Fe<sub>3</sub>Ge (Pm-3m) by DFT (PBEsol) => density of states within about 0.4 eV of the Fermi level 0.936 states/eV per atom, spin polarisation near the Fermi level -54.30 %, largest spin moment on one atom 2.147 μB [experiment: ordered moment = 2.2 μB (for Fe, magnetization and Mossbauer spectroscopy)]
Nb<sub>2</sub>CuCS<sub>2</sub> (P3m1), Sn<sub>Nb</sub> (3-fold site), 1 in 8 by DFT (r2SCAN) => density of states within about 0.4 eV of the Fermi level 0.238 states/eV per atom
Nb<sub>2</sub>Cr<sub>3</sub>Co (R-3m), Fe<sub>Co</sub>, 1 in 4 by GAM (remark: doubtful: the cells may be in different spin or electronic states, so their differences needn't come from the stated change) => density of states within about 0.4 eV of the Fermi level 1.024 states/eV per atom, net spin moment of the cell 12.98 μB
TiTaIr<sub>2</sub>Co<sub>4</sub> (P4mm) by SCAN+rVV10 => density of states within about 0.4 eV of the Fermi level 0.788 states/eV per atom
TaMo<sub>3</sub>S<sub>4</sub>Te<sub>4</sub> (Pm), I<sub>Te</sub> (site 3 of 4), 1 in 8 by r2SCAN+rVV10 => density of states within about 0.4 eV of the Fermi level 0.231 states/eV per atom
WCrFeAl (F-43m), neutral Cr<sub>Al</sub>, 32-atom cell by DFT (PBEsol) => density of states within about 0.4 eV of the Fermi level 0.844 states/eV per atom, spin polarisation near the Fermi level -32.36 %, net spin moment of the cell 4.986 μB, largest spin moment on one atom 0.591 μB
TiFe<sub>7</sub> (Im-3m) by mBEEF (remark: doubtful) => density of states within about 0.4 eV of the Fermi level 0.875 states/eV per atom, spin polarisation near the Fermi level -46.76 %, largest spin moment on one atom 2.554 μB
In<sub>2</sub>AlSb<sub>3</sub> (Pmmn) by HISS => density of states within about 0.4 eV of the Fermi level 0.247 states/eV per atom